Computed values

1. BiMn2Pd12Sb [I4/mmm], spin-restricted: WC density of states within about 0.4 eV of the Fermi energy 1.502 states/eV per atom
2. B2Fe5Si [I4/mcm], uniaxial strain ε = +2.4% along [100]: r²SCAN lattice parameter c 10.19 angstrom, density 6.850 g/cc, average distance from each atom to its closest neighbor 2.101 angstrom, shortest bond length from B to its first coordination sphere 1.855 angstrom, longest center-to-vertex distance in the B coordination polyhedron 2.273 angstrom, average lateral strain -0.720 %; vs expt.: unstrained B2Fe5Si (Cr5B3 type, I4/mcm): a = 5.54, c = 10.32 Å
3. MoMnFeAl [F-43m]: r²SCAN density of states within about 0.2 eV of the Fermi energy 0.293 states/eV per atom, mean Fermi speed 2.099 10⁵ m/s, Voigt–Reuss–Hill shear modulus 141.1 GPa, VRH Young's modulus 355.4 GPa, c11 428.4 GPa, c12 154.3 GPa
4. GeNi3Pd3Si5 [P4mm], uniaxial strain ε = -1.2% along [110]: MGGAC density of states within about 0.4 eV of the Fermi energy 0.278 states/eV per atom
5. MnPSe4 [C2/m]: rev-vdW-DF2 atomic volume 20.9 A^3/atom
6. Mn4FePd3 [Pmmm]: BEEF-vdW density of states within about 0.2 eV of the Fermi energy 0.618 states/eV per atom, spin polarization around the Fermi energy 31.77 %, max. atomic spin moment m_s 3.880 μB
7. Ge2LaPt2Ti [P-3m1]: WC density of states within about 0.2 eV of the Fermi energy 0.646 states/eV per atom
8. Al3CeCu2 [P6/mmm]: HSE06 magnetization M 0.19 Bohr magnetons per atom
9. FeNi3Si2 [P-6m2]: MACE-MPA-0 (machine-learned potential) frequency of the lowest Γ-point optical mode (negative values denote imaginary frequencies) -44.38 cm^-1
10. alpha-diboron trioxide [P3_121], P3121 starting geometry: PBEsol atomic volume 9.1 A^3/atom; vs expt.: volume = 9.05 Å³/atom (diffraction)
11. BaCoO2 [P4/nmm]: r²SCAN (remark: not the ground state) optical reflectivity at a wavelength of 589 nm 9.863 %, refractive index at 589 nm 1.909, extinction coefficient at 589 nm 0.100, refractive index at 193 nm 2.084, extinction coefficient at 193 nm 0.874
12. W4CuAgGa2 [Pm]: HSE06 atomic volume 15.6 A^3/atom
13. AuNa3Te2 [I4_132], uniaxial strain ε = +1.2% along [111]: PBEsol average electron effective mass 0.25 m0
14. oxammite (C2H10N2O5): vdW-DF2 (remark: doubtful: it includes the strain energy of another functional's geometry) ΔE_f -0.80 eV atom⁻¹
15. HfPd7 [Fm-3m], at 4.5 GPa: OFR2 density of states within about 0.2 eV of the Fermi energy 0.871 states/eV per atom
16. BaIrF6 (barium hexafluoroiridate(IV)) [R-3m]: r2SCAN-L magnetization M 0.12 Bohr magnetons per atom